Task: estimate the r²SCAN+rVV10 result for a neutral O interstitial defect (O(i)) in NiCu5In2 (P4/mmm, no. 123) (32-atom supercell).
Answer: density of states N(E) averaged over approximately EF ± 0.4 eV 0.351 states/eV per atom

Q: What does HSE06 give for the (11-20) surface plane of Co3NiCu2 (P-6m2, no. 187) (7.4 Å thick) (remark: doubtful: the cells may be in different spin or electronic states, so their differences needn't come from the stated change)?
A: The density of states N(E) averaged over approximately EF ± 0.2 eV is 0.247 states/eV per atom and the electron spin polarization in an energy window around EF is 7.95 %.

Task: estimate the HSE06 result for substitutional Pb on the Mg site (Pb(Mg)) in Mg2AuZn3 (R-3m, no. 166) (12.5% Pb substitution) (remark: doubtful).
Answer: density of states N(E) averaged over approximately EF ± 0.4 eV 0.258 states/eV per atom

Task: estimate the PBEsol result for substitutional Sr on the Sc site (Sr(Sc)) in 2H-ScCuO2 (1/8 substitution).
Answer: substitution energy 4.0 eV

Q: What does HISS+SOC give for Co2HfSiGe (Cmcm, no. 63)?
A: The theoretical band gap Eg is 0.0 eV.

When bulk Bi2Se2Te (alloy, R-3m) is measured, the band gap is 0.25 eV (ARPES at 10-80 K).
Task: estimate the HSE06 result for the (100) surface plane of Bi2Se2Te (Immm, no. 71) (10.6 Å thick).
Answer: theoretical minimum direct band gap 0.852 eV

Task: estimate the TM result for a neutral Ni-on-Ir antisite (Ni(Ir)) in Ru4IrNiAl4 (P4mm, no. 99) (40-atom supercell).
Answer: density of states N(E) averaged over approximately EF ± 0.4 eV 0.819 states/eV per atom

Q: What does LDA give for a neutral Sn vacancy (site 1 of 5) in Sn5S6Se4 (P3m1) (45-atom cell, from the pure elements) (remark: doubtful: it includes the strain energy of another functional's geometry)?
A: The formation energy is 4.6 eV.

Q: What does r²SCAN+D3(BJ) give for substitutional Br on the Se site (Br(Se)) (site 3 of 5) in Hf2Sn2S3Se5 (P3m1, no. 156) (1/15 substitution) (remark: doubtful)?
A: The substitution energy is 0.0 eV.

Task: estimate the GFN1-xTB (tight binding) result for InAl3P3Sb (Pm, no. 6).
Answer: atomic volume 23 Å³/atom

Q: What does r2SCAN give for Pd2NiSiGe3 (Cm, no. 8)?
A: The heat of formation is -0.2 eV/atom.

Q: What does TPSS give for substitutional Sn on the Si site (Sn(Si)) in a sheet of SiTe2 (1/8 substitution)?
A: The valence band maximum below the vacuum level is 5.2 eV.

Q: What does optB88-vdW give for a neutral Te vacancy (V(Te)) (next to 3 Ba, 2 Ca and 1 Sn) in Ba2CaSnTe4 (P2/m, no. 10) (32-atom host supercell, chemical potentials taken from the elemental phases) (remark: doubtful: it includes the strain energy of another functional's geometry)?
A: The formation energy is 3.7 eV.

Q: What does r²SCANh give for a neutral In-on-Ti antisite in Hf2TiInN (P4/mmm) (30-atom cell)?
A: The theoretical E_LUMO − E_HOMO is 0.000 eV.

Q: What does r²SCAN+rVV10 give for the (0001) surface of Co2Sn3 (P63/mmc) (6.3 Å film)?
A: The specific surface energy is 1.0 J/m^2.

Task: estimate the HSE12s result for the (11-20) surface plane of KRhF6 (R-3, no. 148) (3.7 Å thick).
Answer: magnetization M 0.2 μ_B/atom

Q: What does r2SCAN give for substitutional F on the O site (F(O)) (site 5 of 7) in beta-BaV2P4O14 (1/28 substitution)?
A: The substitution energy is 0.9 eV.

Task: estimate the HISS result for the (11-20) surface plane of RbSbTe2 (R3m, no. 160) (8.9 Å thick) (remark: doubtful: it includes the strain energy of another functional's geometry).
Answer: specific surface energy 0.1 J/m^2

Q: What does GW (G₀W₀@r²SCAN) give for a neutral Ag vacancy (2-fold site) in Ag3SbF12 (P-1) (32-atom cell) (remark: doubtful)?
A: The theoretical widest gap in the density of states around EF is 1.336 eV and the theoretical E_LUMO − E_HOMO is 1.336 eV.

Q: What does r²SCAN+D3(BJ) give for a nanosheet of AgHS (Aem2, no. 39) (1-layer)?
A: The heat of formation is -0.1 eV/atom.

Q: What does HSE06 give for Cd2SiGeP3As (P1, no. 1)?
A: The heat of formation is -0.2 eV/atom.

Q: What does PET-OMat-S (machine-learned potential) give for Ru4TaNb3C6 (P1)?
A: The polycrystalline shear wave velocity is 3.370 km/s and the Debye temperature derived from elastic moduli is 485.7 K.

Task: estimate the SOGGA11 result for substitutional P on the S site (P(S)) (site 1 of 3) in wurtzstannite Cu2ZnGeS4 (1/16 substitution) (remark: doubtful: it includes the strain energy of another functional's geometry).
Answer: substitution energy 0.8 eV

Q: What does PBEsol give for MgGaAs (C2)?
A: The heat of formation is -0.3 eV/atom.